First-principles data

## Ni5AlP (P4/mmm), slab: large
RPBE results
remark: +0.88 eV on another face
energy of carbon adsorption with the revised Perdew–Burke–Ernzerhof (RPBE) functional: 1.99 eV

## lanthanum indium telluride (La3InTe2) (Immm), (105) face
r2SCAN+rVV10 results
workfunction: 3.26 eV

## lithium lanthanum antimonide (Li3LaSb2) (P-3m1), element: Sb
r²SCAN results
span of antimony-121 isomer shifts δ over all sites: 0.00 mm/s
¹²¹Sb Mössbauer quadrupole coupling: 0.57 mm/s

## titanium tantalum carbide (Ti3TaC4) (R-3m)
r²SCAN results
shear modulus μ: 212 GPa
Young's modulus E: 508 GPa

## lithium zinc indium sulfide (LiZn3InS5) (I-4), P substituting for S
r2SCAN+rVV10, against HSE06's band edges results
dopant acceptor ionisation energy from the valence-band edge: 1.11 eV
ionisation energy of the defect's deepest level with respect to the closer band edge: 1.11 eV

## sodium silver palladium chloride (NaAgPdCl4) (Pcca)
r2SCAN+rVV10 results
net spin moment: 0.00 Bohr magnetons per atom

## lutetium iodide (LuI2) (P-3m1)
r2SCAN+D4 results
net spin moment: 0.00 Bohr magnetons per atom

## La2GeSi3 (Imm2)
r²SCAN results
net spin moment: 0.00 Bohr magnetons per atom

## tantalum rhenium oxide (TaReO6) (Cmme)
r²SCAN results
crystal density: 4.59 g/cm³
energy above the convex hull of competing phases: 59 meV per atom
E_coh per atom: 6.28 eV per atom

## barium bismuth selenide (Ba4Bi2Se) (I-42d)
r2SCAN, with the LDA for the positron results
perfect-crystal positron annihilation lifetime: 243 ps

## Sc4Te4Se (I4/m)
r²SCAN results
net spin moment: 0.00 Bohr magnetons per atom

## CuZn2AlS4 (I-42m)
r²SCAN results
net spin moment: 0.00 Bohr magnetons per atom

## uranium rhenium boride (UReB4) (Pbam)
r²SCAN results
incompressibility: 252 GPa

## tetragonal InTe (I4/mcm)
r²SCAN results
atomic volume: 33.3 A^3/atom
experiment: InTe (Fm-3m): volume = 29.22 Å³/atom (diffraction)

## lanthanum aluminum tungsten oxide (LaAlWO6) (P-31c)
r²SCAN results
shear modulus μ: 60 GPa
Young's modulus E: 159 GPa

## lithium barium yttrium sulfide (LiBaYS3) (Cmcm)
HSE06 results
computed E_gap: 2.77 eV

## Ba4Cd4Ge19 (I-43m)
r²SCAN results
incompressibility: 57 GPa

## lanthanum cadmium aluminum sulfide (La3CdAlS7) (P6_3)
r2SCAN+rVV10 results
enthalpy of formation: -2.00 eV per atom

## cesium barium calcium germanide (CsBa2CaGe4) (Pmmn)
r²SCAN results
enthalpy of formation: -0.56 eV per atom

## MgLaSrSbO6 (Pc), (010) face
r²SCAN results
surface energy: 1.44 J/m^2

## Co4Ni8Na3KO16 (Cmmm)
r2SCAN+U+rVV10 results
atomic volume: 9.3 A^3/atom

## ordered Hf0.2Ti0.8N (P6_3/mmc)
r²SCAN results
incompressibility: 290 GPa

## aluminum oxide (Al7O9) (P-3)
r²SCAN results
net spin moment: 0.00 Bohr magnetons per atom

## actinium palladium silicide (Ac2Pd6Si) (P-3m1), (01-12) face
r²SCAN results
surface energy: 1.12 J/m^2